Calculated properties

monoclinic RbNa$_{2}$Tl$_{3}$I$_{6}$ (C2/m) | r²SCAN | orientationally averaged effective hole mass (harmonic average): 0.823 m₀
C6H6Ga2F2O4 (P-1) | rVV10 | electron effective mass: 1.22 m₀
PtNO2F6 (Cmmm), at 2 GPa | TM | net magnetic moment μ: 0.10 μB/atom
Zr2CoPtCu2Sn2 (P-4m2) | r²SCAN | formation energy from the elements: -0.42 eV per atom
monoclinic CdV$_{2}$S$_{6}$ (C2/m), at the lattice parameters of MnV$_{2}$S$_{6}$ | PBEsol+DMFT | largest long-lived d-shell local moment in the paramagnetic state: 0.215 μB | largest instantaneous d-shell magnetic moment: 1.796 μB | quasiparticle mass enhancement 1/Z: 1.197
tetragonal Mo$_{2}$Co (I4/mcm), -1.5% [110] uniaxial strain | BEEF-vdW | electronic density of states near the Fermi level (within about 0.2 eV): 1.134 states/eV per atom
rhombohedral CuGaSeTe (R3m) | HSE06+D3(BJ) | calculated band gap E$_{g}$: 0.00 eV; vs lab value: CuGaSeTe (I-42d): band gap 1.4 eV (film, optical transmittance and reflectance)
orthorhombic Ag$_{2}$HgSnS$_{2}$Se$_{2}$ (Amm2) | PET-OMat-S (machine-learned potential) | volume per atom: 27.2 Å^3/atom
tetragonal TiNiAl$_{2}$ (P4/mmm) | r2SCAN+rVV10 | electronic density of states near the Fermi level (within about 0.2 eV): 0.452 states/eV per atom | average Fermi velocity: 4.362 10⁵ m/s
ZrSn3Te8 (Cm) | LDA | electronic density of states near the Fermi level (within about 0.4 eV): 0.540 states/eV per atom
rhombohedral BiAlO3 (R3c), -1.2% uniaxial strain along [11-20] | PBEsol | electron effective mass: 0.38 m₀
tetragonal Li$_{3}$MgGa$_{4}$ (P$\bar{4}$m2) | r²SCAN | volume per atom: 16.1 Å^3/atom
orthorhombic VFeAs₂ (Pmc2₁), spins up-down-up-down | PBEsol | net magnetic moment μ: 0.00 μB/atom
Ba2Au3In4Ga (P-4m2), -1.5% biaxial strain in the (100) plane, other dimensions held | r2SCAN-L | electronic density of states near the Fermi level (within about 0.2 eV): 0.526 states/eV per atom
trigonal BiSb$_{5}$Te$_{9}$ (P3m1) | r²SCAN | calculated band gap E$_{g}$: 0.34 eV
orthorhombic Mo$_{3}$VS$_{8}$ (Cmcm) | GFN1-xTB (tight binding) (remark: doubtful: it relaxed to a cell whose proportions differ from the given one's by over 8%) | electronic density of states near the Fermi level (within about 0.4 eV): 0.675 states/eV per atom | energy relative to the ordered Pmm2 structure: 30.09 meV per atom